First-principles data

4H-SiC in P63mc, at 15 GPa | MEAM (force field) | volume: 9.8 A^3/atom; vs experiment: SiC (R3m) at ambient pressure: volume 10.35 Å³/atom (diffraction)
FeMn4 in I4/m | DFT (LDA) (remark: not the ground state; doubtful) | volume: 10.0 A^3/atom
Ga4BP4Sb in R3m, at 12 GPa | OFR2 | volume: 17.7 A^3/atom
LaCO3F in P-62m | OFR2 | volume: 12.2 A^3/atom